Computed values

| Compound | Space group | System | Method | Remark | Result | experimental value |
|---|---|---|---|---|---|---|
| As3 Na1 O12 Sn2 | R-3, No. 148 | - | r2SCAN+rVV10 | - | E_f -1.6 eV atom⁻¹ | - |
| Br1 Cl1 Cs2 F2 | Cmcm, No. 63 | - | DFT (r2SCAN) | - | net spin moment 0.0 Bohr magnetons per atom | - |
| Y2MgZn2 | I4/mmm | - | DFT (r2SCAN) | - | volumetric mass density 4.85 g/cc; decomposition energy ΔEd (compound minus competing phases) 184 meV per atom; cohesive energy 2.74 eV atom⁻¹; DOS at the Fermi level 0.41 per eV per atom | - |
| D022 HfAl3 | I4/mmm | - | anisotropic Eliashberg theory in PBEsol | - | anisotropic Eliashberg Tc 0.0 K | - |
| F2 K1 O2 P1 | Pnma, No. 62 | - | DFT (r2SCAN) | - | cell volume per atom 15 Å³/atom | volume 15.87 Å³/atom (diffraction) |
| Ca1 Cs2 O4 Sn1 | P21/m, No. 11 | temperature: 300 | Boltzmann equation in PET-MAD, on a structure that the potential relaxed and DFT didn't | - | average phonon thermal conductivity at 300 K from Boltzmann transport with an ML potential 1.10 W/mK; κL along the highest-κL direction (BTE, MLIP, 300 K) 1.21 W/mK; lattice contribution to the thermal conductivity at 300 K, minimized over direction (Boltzmann equation, ML interatomic potential) 0.90 W/mK; max-to-min anisotropy ratio of the phonon thermal conductivity at 300 K from BTE calculations with a machine-learned force field 1.34; directionally averaged lattice thermal conductivity κL of the isotopically pure crystal at 300 K from the phonon BTE with an ML potential 1.10 W/mK; mean relative phonon linewidth at 300 K (BTE, machine-learning potential) 4.6 % | - |
| Ir1 Rh1 Sn1 | Pnma, No. 62 | - | DFT (r2SCAN) | the magnetic order is undecided | net spin moment 0.0 Bohr magnetons per atom | - |
| LuTiO3 perovskite | - | - | r2SCAN+U | - | cell volume per atom 11 Å³/atom | - |